DFT results

- NaAsS2 [R-3m], on the lattice of NaAsSe2: HSE06 calculated lowest direct bandgap 2.211 eV [experiment: unstrained NaAsS2 (P21/c): band gap = 2.23 eV]
- monoclinic Al4NP3 [Cm, no. 8]: SOGGA formation energy per atom -0.56 eV/atom